Calculated properties

Formula & Space group & System & Functional & Result & expt. \\
\hline
BeCsBr₃ & C2/m, #12 & - & HSE06 & unit-cell parameter a 12.22 Å; lattice constant b 9.566 Å; lattice parameter c 6.085 Å & - \\
BiSnSbTe₄ & - & Ge on the Bi site in a sheet, 1 in 4 & r2SCAN & unit-cell parameter a 4.327 Å; lattice constant b 7.541 Å; thickness between the outermost atoms 11.22 Å; average distance from the dopant site to its 6 nearest neighbors 3.061 Å; change in the in-plane area per atom -2.187 % & - \\
Sn₂Au₂CuAg & C2/m, #12 & In on the Ag site, 1 in 6 & PBEsol & unit-cell parameter a 5.788 Å; lattice constant b 13.22 Å; lattice parameter c 6.006 Å; average distance from the dopant site to its 12 nearest neighbors 2.991 Å; volume change per atom 1.846 % & - \\
Sn₂AsTe & P3̄m1, #164 & P on the Te site (site 2 of 2), 1 in 9 & r2SCAN & unit-cell parameter a 4.192 Å; lattice parameter c 21.42 Å; average distance from the dopant site to its 6 nearest neighbors 2.920 Å; volume change per atom -1.964 % & - \\
Pd₅Ti₃ & P4/mmm, #123 & Cd on the Pd site (next to 2 Pd and 8 Ti), 1 in 20 & r2SCAN & unit-cell parameter a 3.286 Å; lattice parameter c 11.50 Å; average distance from the dopant site to its 10 nearest neighbors 2.844 Å; volume change per atom 1.081 % & - \\
tantalum heminitride & P3̄1m, #162 & O on the N site (site 2 of 2), 1 in 9 & r2SCAN & unit-cell parameter a 5.287 Å; lattice parameter c 4.949 Å; average distance from the dopant site to its 6 nearest neighbors 2.198 Å; volume change per atom 0.227 % & - \\
FeIr3 & P4/mmm & Mg substituting for Ir (site 1 of 2), 1 in 24 & PBEsol & unit-cell parameter a 3.768 Å; lattice parameter c 3.775 Å; average distance from the dopant site to its 12 nearest neighbors 2.698 Å; volume change per atom 0.234 % & - \\
Ti₃C₂Si MAX phase & - & Pt on the Ti site (3-fold site), 1 in 24 & r2SCAN & unit-cell parameter a 3.064 Å; lattice parameter c 17.68 Å; average distance from the dopant site to its 3 nearest neighbors 2.201 Å; volume change per atom -0.191 % & - \\
Y4CSb2 & Fmmm & - & r2SCAN & unit-cell parameter a 6.765 Å; lattice constant b 6.766 Å; lattice parameter c 15.73 Å; mass density 5.638 g cm⁻³; average distance from each atom to its closest neighbor 2.634 Å; mean interatomic distance between antimony and its 9 nearest neighbouring atoms 3.311 Å & - \\
FrIBrCl & R3m, #160 & - & HSE06 & unit-cell parameter a 6.707 Å; lattice parameter c 12.87 Å & - \\
AuBaSbSe₃ & P2₁/m, #11 & - & r2SCAN & unit-cell parameter a 8.549 Å; lattice constant b 4.104 Å; lattice parameter c 10.15 Å; mass density 6.857 g cm⁻³; average distance from each atom to its closest neighbor 2.753 Å; conventional unit cell angle β 109.5 deg & - \\
Si₆GeSn₅ & Cm, #8 & Mg on the Sn site (site 3 of 5), 1 in 15 & r2SCAN & unit-cell parameter a 11.70 Å; lattice constant b 4.000 Å; lattice parameter c 14.22 Å; average distance from the dopant site to its 4 nearest neighbors 2.687 Å; volume change per atom -0.914 % & - \\
Bi₂Ni₄Zr₃Sb₂ & Fmm2, #42 & Nb on the Zr site (site 2 of 2), 1 in 9 & r2SCAN & unit-cell parameter a 8.635 Å; lattice constant b 8.633 Å; lattice parameter c 12.18 Å; average distance from the dopant site to its 4 nearest neighbors 2.518 Å; volume change per atom -0.677 % & - \\
ZnWO4 & P2/c & - & r2SCAN & unit-cell parameter a 4.682 Å; lattice constant b 5.730 Å; lattice parameter c 4.935 Å & a = 4.693, b = 5.721, c = 4.928 Å (diffraction, on the paper's own axes) \\
ordered Mg₀.₅Zn₀.₅Rh & P4/mmm, #123 & - & r2SCAN & unit-cell parameter a 4.271 Å; lattice parameter c 3.049 Å & - \\
GaCu₂Au₆ & C2/m, #12 & - & r2SCAN & unit-cell parameter a 8.680 Å; lattice constant b 4.126 Å; lattice parameter c 8.318 Å & - \\